DFT results

zinc-blende GaSb (F-43m), at 1 GPa by PET-OMAD-S (machine-learned potential) (remark: without LO-TO splitting) -> top zone-centre optical mode 220 cm^-1; vs measured: GaSb (zinc blende, F-43m) at ambient pressure: highest zone-centre phonon 225.6 cm⁻¹ (Raman scattering)
Cu3N (P6322), lattice fixed to that of Ni3N by r2SCAN -> average nearest-neighbor distance 1.911 Å, average distance from the Cu site to its 2 nearest neighbors 1.911 Å
La3YO (Pm-3m) by HSE06 -> longitudinal acoustic velocity (polycrystalline average) 3.815 km/s, transverse sound velocity vt of the polycrystalline aggregate 2.120 km/s, elastic Debye temperature θD 231.3 K
WTiGeSi3 (P4/mmm) by r2SCAN -> room-temperature resistivity 21.3 μΩ-cm
Ti4Mn (I4/m), lattice fixed to that of Ti4Mo by AM05 -> DOS within ~0.2 eV of EF 1.524 states/eV per atom
K2NaBi (P63/mmc), under biaxial strain of -1% in the (0001) plane by MACE-MPA-0 (machine-learned potential) -> cell volume per atom 40.3 Å3/atom
Nb4B2SnTe (P-6m2), uniaxially strained by +1.2% along [11-20] by r²SCAN+SOC -> DOS within ~0.2 eV of EF 0.377 states/eV per atom, E_strain 1.368 meV/atom, axial stress under uniaxial loading (tensile positive) 2.192 GPa
CuAgGa4As2Te4 (C222) by HSE06 -> highest Gamma-point phonon wavenumber of the calculated cell 252.2 cm^-1, mixing enthalpy with respect to I-4m2 CuGa2AsTe2 and I-4m2 AgGa2AsTe2 6.393 meV/atom